{"compound": "intermetallic FeIr₂Rh", "space_group": "#119", "method": "r2SCAN meta-GGA", "a [Å]": 3.805, "c [Å]": 7.577, "crystal density [g/cm^3]": 16.44, "average nearest-neighbor distance [Å]": 2.685, "smallest interatomic separation [Å]": 2.685}
{"compound": "Y8PTe4Se3", "space_group": "R-3m", "method": "r2SCAN meta-GGA", "a [Å]": 8.352, "c [Å]": 21.05}
{"compound": "RbMgSbBr6", "space_group": "P312", "system": "Cl substituting for Br, 16.7% Cl", "method": "HSE06 hybrid DFT", "a [Å]": 7.092, "c [Å]": 7.654, "mean distance between the dopant and its 2 nearest neighbours [Å]": 2.596, "volumetric strain based on volume per atom [%]": -2.703}
{"compound": "sodium tantalum vanadium selenide (Na₂TaVSe₄)", "space_group": "#187", "method": "r2SCAN meta-GGA", "a [Å]": 3.507, "c [Å]": 14.75, "crystal density [g/cm^3]": 6.275, "average nearest-neighbor distance [Å]": 2.658, "smallest interatomic separation [Å]": 2.535}
{"compound": "GeRh₂SiSr", "space_group": "#67", "system": "arsenic atom occupying a silicon lattice site (As_{Si}), 1 out of 6", "method": "r2SCAN meta-GGA", "a [Å]": 6.014, "b [Å]": 6.017, "c [Å]": 10.03, "mean distance between the dopant and its 5 nearest neighbours [Å]": 2.512, "volumetric strain based on volume per atom [%]": 0.556}
{"compound": "InAu2Sb", "space_group": "Pm", "method": "r2SCAN meta-GGA", "a [Å]": 4.126, "b [Å]": 3.936, "c [Å]": 5.611}
{"compound": "chalcopyrite AISe", "system": "niobium atom occupying an indium lattice site (Nb_{In}), 1 out of 8", "method": "r2SCAN meta-GGA", "a [Å]": 6.136, "c [Å]": 11.88, "mean distance between the dopant and its 4 nearest neighbours [Å]": 2.533, "volumetric strain based on volume per atom [%]": -0.392}
{"compound": "intermetallic Ba₂ZnSn", "space_group": "#225", "system": "calcium atom occupying a barium lattice site (Ca_{Ba}), 1 out of 16", "method": "r2SCAN meta-GGA", "a [Å]": 8.334, "mean distance between the dopant and its 8 nearest neighbours [Å]": 3.395, "volumetric strain based on volume per atom [%]": -1.816}
{"compound": "scheelite-type calcium wolframate", "system": "tin atom occupying a calcium lattice site (Sn_{Ca}), 12.5% Sn doping", "method": "HSE06 hybrid DFT", "a [Å]": 5.285, "c [Å]": 11.47, "mean distance between the dopant and its 8 nearest neighbours [Å]": 2.543, "volumetric strain based on volume per atom [%]": 1.406}
{"compound": "barium strontium ruthenium oxide (Ba₂SrRuO₆)", "space_group": "#87", "method": "r2SCAN meta-GGA", "remark": "not the ground state", "a [Å]": 5.977, "c [Å]": 8.686}
{"compound": "PSb₂Y₃", "space_group": "#139", "method": "r2SCAN meta-GGA", "a [Å]": 4.282, "c [Å]": 18.07, "crystal density [g/cm^3]": 5.425, "average nearest-neighbor distance [Å]": 2.929, "smallest interatomic separation [Å]": 2.825}
{"compound": "CeSiO4", "space_group": "I41/amd", "method": "r2SCAN meta-GGA", "a [Å]": 6.989, "c [Å]": 6.242, "crystal density [g/cm^3]": 5.058, "average nearest-neighbor distance [Å]": 1.745, "smallest interatomic separation [Å]": 1.634, "lab value": "a = 6.96, c = 6.213 Å (zircon, powder, 300 K, high-pressure synchrotron XRD)"}
{"compound": "YWN3", "space_group": "C2/c", "method": "r2SCAN meta-GGA", "a [Å]": 11.01, "b [Å]": 9.484, "c [Å]": 6.244, "crystal density [g/cm^3]": 6.878, "average nearest-neighbor distance [Å]": 1.925, "conventional unit cell angle β [°]": 111.2}
{"compound": "HLa₂LiO₃", "space_group": "#71", "system": "zirconium atom occupying a lanthanum lattice site (Zr_{La}), 5.56% Zr doping", "method": "r2SCAN meta-GGA", "a [Å]": 3.548, "b [Å]": 3.751, "c [Å]": 12.87, "mean distance between the dopant and its 9 nearest neighbours [Å]": 2.406, "volumetric strain based on volume per atom [%]": -1.384}
{"compound": "Mo3Co", "space_group": "Pm-3n", "system": "Mn substituting for Co, 1 in 8", "method": "DFT (PBEsol)", "a [Å]": 4.834, "mean distance between the dopant and its 12 nearest neighbours [Å]": 2.707, "volumetric strain based on volume per atom [%]": 0.231}
{"compound": "AlB2-type zirconium boride", "system": "vanadium atom occupying a zirconium lattice site, 1 out of 8", "method": "r2SCAN meta-GGA", "a [Å]": 3.144, "c [Å]": 3.505, "mean distance between the dopant and its 12 nearest neighbours [Å]": 2.484, "volumetric strain based on volume per atom [%]": -2.742}
{"compound": "intermetallic Nb₄Rh", "space_group": "#166", "method": "r2SCAN meta-GGA", "a [Å]": 4.606, "c [Å]": 13.92, "crystal density [g/cm^3]": 9.245, "average nearest-neighbor distance [Å]": 2.768, "smallest interatomic separation [Å]": 2.756}
{"compound": "V4GeSe8", "space_group": "F-43m", "system": "Ga substituting for Ge, 1 in 4", "method": "r2SCAN meta-GGA", "a [Å]": 10.36, "mean distance between the dopant and its 4 nearest neighbours [Å]": 2.468, "volumetric strain based on volume per atom [%]": -0.462}
{"compound": "Ni2AuSn2", "space_group": "P3m1", "method": "r2SCAN meta-GGA", "a [Å]": 4.287, "c [Å]": 5.310, "crystal density [g/cm^3]": 10.84, "average nearest-neighbor distance [Å]": 2.578, "smallest interatomic separation [Å]": 2.501}
{"compound": "barium strontium titanium oxide (Ba₂SrTi₃O₉)", "space_group": "#8", "system": "yttrium atom occupying a barium lattice site (Y_{Ba}), 1 out of 4", "method": "DFT (PBEsol)", "a [Å]": 5.585, "b [Å]": 16.71, "c [Å]": 3.914, "mean distance between the dopant and its 12 nearest neighbours [Å]": 2.713, "volumetric strain based on volume per atom [%]": -1.784}
{"compound": "HfS₂Se₄Sn₂", "space_group": "#8", "method": "rev-vdW-DF2", "a [Å]": 13.98, "b [Å]": 3.764, "c [Å]": 8.827, "crystal density [g/cm^3]": 5.860, "average nearest-neighbor distance [Å]": 2.645, "conventional unit cell angle β [°]": 103.8}
{"compound": "Sr3Fe3Si2NbO14", "space_group": "P321", "system": "Sb substituting for Si, 1 in 6", "method": "r2SCAN meta-GGA", "remark": "not the ground state", "a [Å]": 8.314, "c [Å]": 5.190, "mean distance between the dopant and its 4 nearest neighbours [Å]": 1.881, "volumetric strain based on volume per atom [%]": 0.879}
{"compound": "Br₂Cl₄Cs₂Sn", "space_group": "#139", "method": "r2SCAN meta-GGA", "a [Å]": 7.616, "c [Å]": 10.44}
{"compound": "ZrSSe", "space_group": "Pmn21", "system": "Te substituting for S (site 2 of 2), 25% Te", "method": "r2SCAN+D3(BJ)", "a [Å]": 3.772, "b [Å]": 6.517, "c [Å]": 12.55, "mean distance between the dopant and its 3 nearest neighbours [Å]": 2.895, "volumetric strain based on volume per atom [%]": 4.648}